DFT results

When CaCu2In (Fm-3m) is calculated with GGA-PBEsol, the atomic volume is 17.8 Å³/atom. We ran LAK on Ta2MoPt (Fm-3m) and found that its electronic DOS in a window of about ±0.2 eV centered on the Fermi energy is 0.933 states/eV per atom and its average Fermi velocity is 3.854 10⁵ m/s. When MgY3O (Pm-3m) (on the lattice of MgSc3O) is calculated with LDA (remark: without LO-TO splitting), the maximum zone-center phonon frequency (no LO-TO splitting) is 606 cm^-1. When PdCuIn2 (P4/mmm) is calculated with HISS, the electronic DOS in a window of about ±0.2 eV centered on the Fermi energy is 0.226 states/eV per atom and the average Fermi velocity is 11.37 10⁵ m/s. We ran r²SCAN on W3Rh5 (Amm2) (at 6 GPa) (remark: without LO-TO splitting) and found that its maximum zone-center phonon frequency (no LO-TO splitting) is 257 cm^-1. We ran GGA-PBEsol on Pd2InF8 (C2/m) (+0.5% uniaxial strain along [010]) and found that its lowest Γ-point phonon frequency excluding acoustic modes (imaginary reported as negative) is 56.16 cm^-1. When BaLaZn2Si2 (P-3m1) (+2% biaxial strain in the (0001) plane, other dimensions held) is calculated with r²SCAN, the electronic DOS in a window of about ±0.2 eV centered on the Fermi energy is 0.532 states/eV per atom, the E(ε) − E(0) is 9.703 meV atom⁻¹ and the average in-plane stress (σ_xx + σ_yy)/2 (tensile > 0) is 3.022 GPa. When rock-salt TiC (Fm-3m) is calculated with MEAM (force field), the atomic volume is 10.8 Å³/atom. In experiments on it, the volume is 10.13 Å³/atom (diffraction).